First-principles data

## rhombohedral Ba2CoGe (space group R3m, no. 160)
r2SCAN meta-GGA results
volume: 35 Å³ per atom

## hcp elemental silver
r2SCAN meta-GGA results
volume: 17 Å³ per atom
observed: volume = 17.81 Å³/atom (diffraction)

## KGaOS (space group Pmm2)
PBEsol+D3(BJ) results
volume: 20 Å³ per atom

## β-CuCNS (space group R3m, no. 160)
PET-OMAD-S (machine-learned potential) results
volume: 17 Å³ per atom
observed: CuCNS (Pbca): volume = 16.53 Å³/atom (diffraction)

## monoclinic ScGaInAlN4 (space group Pm, no. 6), (1,1) superlattice
GAM results
volume: 13 Å³ per atom

## orthorhombic CoCuF4 (space group Cmmm, no. 65), (1,1) superlattice
r2SCAN meta-GGA results
volume: 11 Å³ per atom

## Sr4CdInSi2 (space group Pmm2), 2 + 2 superlattice
r2SCAN meta-GGA results
volume: 32 Å³ per atom

## IrRh2Al3 (space group P4/mmm)
PET-OMat-S (machine-learned potential) results
volume: 14 Å³ per atom

## monoclinic Mg4Y6AlZn (space group P2/c, no. 13), (2,2) superlattice
DFT (PBEsol) results
volume: 25 Å³ per atom

## orthorhombic Ca4Pt4ZnCd (space group Pmmn, no. 59), (2,2) superlattice
r2SCAN meta-GGA results
volume: 22 Å³ per atom

## hexagonal Hf2HgN (space group P63/mmc, no. 194)
r2SCAN meta-GGA results
volume: 17 Å³ per atom

## orthorhombic TiBrClI2 (space group Cmmm, no. 65), (1,1) superlattice
HSE06+D3 results
volume: 33 Å³ per atom

## hexagonal NbS2 (niobium disulphide) (space group P63/mmc, no. 194)
HSE06+D3(BJ) results
volume: 18 Å³ per atom

## tetragonal Rb2Cd2SbBi (space group P4mm, no. 99)
DFT (PBEsol) results
volume: 34 Å³ per atom

## NaAgCdSeS (space group P3m1), 2 + 2 superlattice
AM05 results
volume: 22 Å³ per atom

## FeCoPt2 (space group Pmm2)
EAM (force field) results
volume: 13 Å³ per atom

## tetragonal KAu2As (space group I-42d, no. 122)
r2SCAN meta-GGA results
volume: 32 Å³ per atom

## tetragonal NbFeNi2 (space group P4/mmm, no. 123)
PET-OMat-S (machine-learned potential) results
volume: 12 Å³ per atom

## γ-molybdenum monocarbide
rSCAN results
volume: 10 Å³ per atom

## Fe4Ti2SiGe (space group P4/mmm), 1 + 1 superlattice
HSE06 hybrid DFT results
volume: 11 Å³ per atom

## tetragonal UOTe (uranium oxide telluride) (space group P4/nmm, no. 129)
SevenNet-l3i5 (machine-learned potential) results
volume: 20 Å³ per atom
observed: volume = 20.12 Å³/atom (diffraction)

## hexagonal Pd2S (space group P63/mmc, no. 194)
PET-MAD-S 1.6 (machine-learned potential) results
volume: 16 Å³ per atom

## orthorhombic CoPt2Al2 (space group Imm2, no. 44)
DFT (PBEsol) results
volume: 14 Å³ per atom

## cubic Ca3MgN (space group Pm-3m, no. 221)
PET-MAD-S 1.6 (machine-learned potential) results
volume: 25 Å³ per atom

## TiNiSi-type MnCoGe
r2SCAN meta-GGA results
volume: 13 Å³ per atom

## trigonal SrCaAg2AsP (space group P3m1, no. 156), (1,1) superlattice
HSE06 hybrid DFT results
volume: 23 Å³ per atom

## Zr8NiPtAlGa (space group P4), 2 + 2 superlattice
r2SCAN meta-GGA results
volume: 20 Å³ per atom

## B35 iron monogermanide
r2SCAN meta-GGA results
remark: doubtful
volume: 15 Å³ per atom
observed: FeGe (P213): volume = 12.89 Å³/atom (diffraction)

## trigonal Co2Al2Ga (space group P-3m1, no. 164)
DFT (PBEsol) results
volume: 13 Å³ per atom

## orthorhombic BaCaCuZn4Ge3 (space group Pmm2, no. 25), (1,1) superlattice
DFT-LDA results
volume: 18 Å³ per atom

## tetragonal Lu2NbVCo8 (space group P-4m2, no. 115), (1,1) superlattice
r2SCAN meta-GGA results
remark: doubtful
volume: 14 Å³ per atom

## tetragonal Ni3Pt (space group I4/mmm, no. 139)
DFT-LDA results
volume: 11 Å³ per atom